Simulation summary

## TaWGe (#129)
HSE results
remark: without LO-TO splitting
top optical phonon: 269 cm⁻¹

## Ta2RuCu (#65)
GGA-PBEsol results
remark: without LO-TO splitting
top optical phonon: 222 cm⁻¹

## YSn (Cmcm)
r²SCAN results
remark: without LO-TO splitting
top optical phonon: 176 cm⁻¹

## ordered CaS0.75Se0.25 (#123), at a pressure of 0.5 GPa
GGA-PBEsol results
remark: without LO-TO splitting
top optical phonon: 281 cm⁻¹

## SrIrZn (P-6m2)
PET-OMat-S (machine-learned potential) results
remark: without LO-TO splitting
top optical phonon: 222 cm⁻¹

## ilmenite-type ZnTiO3 (#148), +2.25% uniaxial deformation along [0001], cell otherwise fixed
r2SCAN+D3(BJ)-ATM results
remark: without LO-TO splitting
top optical phonon: 698 cm⁻¹

## CaMgZn2Ga (I-4m2)
SG4 results
remark: without LO-TO splitting
top optical phonon: 256 cm⁻¹

## BaTiS3 (#65)
GGA-PBEsol results
remark: without LO-TO splitting
top optical phonon: 356 cm⁻¹
measured: BaTiS3 (hexagonal room-temperature phase, P63cm): highest zone-centre phonon 385 cm⁻¹ (300 K, polarized Raman)

## TaAu (#123)
HSE results
remark: without LO-TO splitting
top optical phonon: 146 cm⁻¹

## Rb2LuScS4 (#164)
PET-MAD-S 1.6 (machine-learned potential) results
remark: without LO-TO splitting
top optical phonon: 349 cm⁻¹

## ordered Cd0.5Zn0.5Se0.75Te0.25 (#8)
PET-OMAD-S (machine-learned potential) results
remark: without LO-TO splitting
top optical phonon: 211 cm⁻¹

## CsK2Br3 (#139)
rev-vdW-DF2 results
remark: without LO-TO splitting
top optical phonon: 123 cm⁻¹

## MgRuGe2O6 (#12), using the MgRuPb2O6 cell parameters
r²SCAN results
remark: doubtful; without LO-TO splitting
top optical phonon: 577 cm⁻¹

## Nb5Ir (#65)
HSE results
remark: without LO-TO splitting
top optical phonon: 258 cm⁻¹

## RuCuZn (#129), using the RuCuAl cell parameters
PET-MAD-S 1.6 (machine-learned potential) results
remark: without LO-TO splitting
top optical phonon: 260 cm⁻¹

## ordered Sn0.1Ge0.9 (#119)
r²SCAN results
remark: without LO-TO splitting
top optical phonon: 286 cm⁻¹

## CaIrSn (P4/nmm)
r²SCAN results
remark: without LO-TO splitting
top optical phonon: 207 cm⁻¹

## ordered Ba0.75Sr0.25GaSi (#187), under uniaxial strain of -2.25% in the [0001] direction
HSE results
remark: without LO-TO splitting
top optical phonon: 355 cm⁻¹

## MgScZr (P3m1)
HSE12 results
remark: without LO-TO splitting
top optical phonon: 231 cm⁻¹

## YRhCoP2 (#119), using the CaRhCoP2 cell parameters
r²SCAN results
remark: without LO-TO splitting
top optical phonon: 390 cm⁻¹

## La2PdCuGe2 (P-6m2)
HSE results
remark: without LO-TO splitting
top optical phonon: 220 cm⁻¹

## MnP-type IrSi (#62)
PET-OMAD-S (machine-learned potential) results
remark: without LO-TO splitting
top optical phonon: 448 cm⁻¹

## In4AsP3 (Pm-3m), +1% uniaxial strain along [110]
HSE results
remark: without LO-TO splitting
top optical phonon: 260 cm⁻¹

## CuSiAsSe (#160)
GGA-PBEsol results
remark: without LO-TO splitting
top optical phonon: 437 cm⁻¹

## ordered Cs1.5Rb0.5NaAs (#156)
GGA-PBEsol results
remark: without LO-TO splitting
top optical phonon: 147 cm⁻¹

## PtHgS2 (#156)
MACE-MPA-0 (machine-learned potential) results
remark: doubtful: it relaxed to a cell whose proportions differ from the given one's by over 8%; without LO-TO splitting
top optical phonon: 327 cm⁻¹

## orthorhombic LaTaO4
GGA-PBEsol results
remark: without LO-TO splitting
top optical phonon: 820 cm⁻¹
measured: LaTaO4 (P21/c): highest zone-centre phonon 832 cm⁻¹ (polycrystal, 97.5% dense, infrared reflectivity fit)

## CdZn2STe2 (I-4m2), +3% uniaxial strain along [001]
vdW-DF-C09 results
remark: without LO-TO splitting
top optical phonon: 275 cm⁻¹

## Hf2ZrAlC4 (Pmmm)
SevenNet-l3i5 (machine-learned potential) results
remark: without LO-TO splitting
top optical phonon: 694 cm⁻¹

## cubic CeO2
r²SCAN results
remark: without LO-TO splitting
top optical phonon: 435 cm⁻¹
measured: highest zone-centre phonon 462 cm⁻¹ (cubic fluorite, powder, Raman spectroscopy)

## Rb3SeO4H (#215), using the Cs3SeO4H cell parameters
DFT-LDA results
remark: without LO-TO splitting
top optical phonon: 807 cm⁻¹

## MgBi2F8 (C2/m)
HSE results
remark: without LO-TO splitting
top optical phonon: 525 cm⁻¹